First-principles data

Calculations on a Mn-for-Re substitution (7-fold site) in I3Re in P21/m (1 in 6) with LC-ωPBE (remark: doubtful: the cells may be in different spin or electronic states, so their differences needn't come from the stated change) yield a theoretical largest spacing between adjacent energy levels near the Fermi level of 3.775 eV, a theoretical energy of the lowest unoccupied state relative to the highest occupied state of 3.775 eV and a maximum spin magnetic moment on a single atom of 3.955 μB. With PBEsol+DMFT, we obtain for the (010) O3VZn surface in Cmcm (5.1 Å film) a highest long-lived on-site d-electron moment in the paramagnetic (PM) phase of 1.032 μB and a largest instantaneous d-shell magnetic moment of 1.626 μB. Calculations on the (11-20) Al4As3P surface in P3m1 (4.0 Å film) with HISS (remark: doubtful: it includes the strain energy of another functional's geometry) yield a surface formation energy of 0.71 J m-2. Calculations on the (11-20) SeSiY2 surface in R-3m (8.1 Å film) with DFT-LDA yield a work function Φ of 3.57 eV. With r²SCAN, we obtain for Hf2MnIr in Fm-3m a lattice parameter along the a axis of 6.412 Å. With PBEsol+DMFT, we obtain for the (11-20) CHf2N2V surface in P3m1 (4.7 Å film) a theoretical band gap of 0.00 eV. Calculations on the (11-20) surface of Pd2NiGe4 in R-3m (9.6 Å film) with r2SCAN+rVV10 (remark: doubtful: it includes the strain energy of another functional's geometry) yield a surface formation energy of 1.23 J m-2. With r²SCAN, we obtain for an As-for-O substitution in CdMgO4Zn2 in I-4 (1 in 16) a substitutional energy of 5.36 eV. Calculations on the (010) surface of CaAl2O4 in P21/m (3.8 Å film) with DFT-LDA yield a VBM depth below vacuum of 5.68 eV. Experiment gives bulk Cl2O2W (Cc) a band gap of 2.8 eV (UV-vis diffuse reflectance). Calculations on a freestanding sheet of Cl2O2W in Cc (1 layer) with HSE12s yield a theoretical band gap of 3.35 eV. With GGA-PBEsol, we obtain for a (100) slab of Rh8Ru (about 8 Å thick ({110} on the underlying cubic axes), with Au for the outermost Rh) an average nearest-neighbor distance of 2.627 Å, a thickness d from the bottommost to the topmost atom of 7.013 Å and a nearest-neighbour separation between a substitutional atom and the host film of 2.762 Å. Calculations on Ag3LiO6Ru2 in C2/m with DFT-LDA (remark: doubtful: the run may have ended in a false, metastable or unconverged electronic or spin state) yield a net spin moment of 0.08 μ_B/atom. Calculations on a neutral O vacancy defect (next to 2 Co and 1 Ni) in Co3NiO8 in R-3m (24-atom cell, from the pure elements) with r2SCAN+rVV10 (remark: doubtful: the cells may differ in a second way, such as a distortion that only some of them made, so their differences needn't come from the stated change) yield a defect formation enthalpy ΔH_f of 1.89 eV. Calculations on a Bi-for-Pd substitution in O6PdPt2Sr in Cmmm (1 in 4) with GGA-PBEsol yield a substitutional energy of -0.18 eV. With GGA-PBEsol, we obtain for a (010) slab of HgMgS2 (about 9 Å thick (on the ordered crystal's own axes)) an electron affinity χ of 4.32 eV. With DFT-LDA, we obtain for a neutral S vacancy (next to 3 Mo) in NbMo3S3Se5 in Cm (24-atom cell) a D(E) averaged from about 0.4 eV below to about 0.4 eV above E_F of 0.411 states/eV per atom. Calculations on the (001) RuV3 surface in Cmcm (4.2 Å film) with HSE yield a work function Φ of 4.53 eV. With HSE, we obtain for a neutral Al-on-Zr antisite defect (15-fold site) in AlSZr3 in Cmcm (30-atom cell) a D(E) averaged from about 0.4 eV below to about 0.4 eV above E_F of 0.472 states/eV per atom. With r²SCAN, we obtain for CsI4MgRb in I4mm a volume per atom of 45.4 Å^3/atom. With r²SCAN, we obtain for the (10-10) AsMgRu surface in P-62m (17.3 Å film) a surface formation energy of 1.46 J m-2. With GGA-PBEsol, we obtain for a (001) slab of Ga4Ir2Sc3 (about 14 Å thick (on the ordered crystal's own axes)) a lattice parameter along the a axis of 4.389 Å, a lattice constant b of 9.816 Å, an average nearest-neighbor distance of 2.610 Å and a thickness d from the bottommost to the topmost atom of 12.35 Å. Calculations on CsRbTe3 in Cmc21 with PET-OMat-S (machine-learned potential) yield a volume per atom of 45.9 Å^3/atom. Calculations on a Mo-for-vanadium substitution in CNbSnV in P-3m1 (1 in 8) with r²SCAN yield a substitutional energy of 0.75 eV. With r2SCAN+rVV10, we obtain for the (100) AuBr6Cs2Cu surface in I4/mmm (15.1 Å film) a VBM depth below vacuum of 6.03 eV.